With r²SCAN, we obtain for the point defect P_i in α-lead(IV) oxide (remark: with the framework broken) a P–host binding energy for a single guest atom of 5.21 eV.

With r2SCAN, against HSE06's band edges, we obtain for Al on Si's site in α-Si3N4 (space group P31c) an acceptor transition level relative to the valence band maximum of 1.12 eV, a depth of the deepest CTL from the closest band edge of 1.12 eV, a defect PL peak position of 4.25 eV and a defect capture barrier E_b (classical) of 5.91 eV.

With r²SCAN, we obtain for a (110) slab of Cr-Pd compound CrPd8 (space group I4/mmm) a surface energy per unit area of 1.64 J/m².

Calculations on Zn4TeSe3 (space group I-42m) with G0W0 with spin-orbit coupling yield a theoretical electronic band gap of 2.37 eV.

With r²SCAN, we obtain for the Sc-Fe-Co compound ScFeCo2 (space group R-3m) an E_form of -0.23 eV per atom.

With the study of a defect in HSE06 (with r2SCAN's lattice and size correction), we obtain for the point defect La_Mg in bismuth magnesium oxide (Bi2MgO4) (space group C2/m) a HSE06 defect acceptor level above the VBM of 3.16 eV, a distance of the deepest charge transition level from the closer band edge, calculated with HSE06 of 0.15 eV and a HSE06 depth of the La donor level below the CBM of 0.15 eV.

Calculations on interstitial F in Si(CN2)2 (space group Pn-3m) with the study of a defect (r2SCAN, against HSE06's band edges, with one trapped carrier's self-interaction removed) yield a defect formation energy for a midgap Fermi level, minimized over the allowed atomic chemical potentials of 0.78 eV and a F_i formation energy (E_F at midgap, elemental F reference) of -2.78 eV.

Calculations on gallium orthoniobate (space group C2/m) with r2SCANh yield a theoretical minimum vertical gap between the valence and conduction bands of 5.22 eV, a theoretical E_gap with SO coupling of 4.94 eV, a ρ of 5.09 g/cm3 and an E_compound − E_competing phases of -14 meV/atom.

Calculations on the point defect Si_Te in Mg4TeSe2S (space group P-4m2) with the study of a defect (r2SCAN+rVV10, against HSE06's band edges) yield a defect formation energy for a midgap Fermi level, minimized over the allowed atomic chemical potentials of 2.27 eV.

Calculations on a neutral Te vacancy in CdZn3Te4 (space group R3m) with r2SCAN+rVV10 yield a vacancy-induced change in total magnetic moment of 0.00 Bohr magnetons.

With r2SCAN+rVV10, we obtain for tantalum telluride (Ta3Te4) (space group P63/m) a shear modulus μ of 44 GPa and a Young's modulus of 110 GPa.

Calculations on skippenite (Bi2TeSe2) with r2SCAN+D4 yield an average volume per atom of 31.2 A^3/atom. Experiment gives it a volume of 29.43 Å³/atom (diffraction).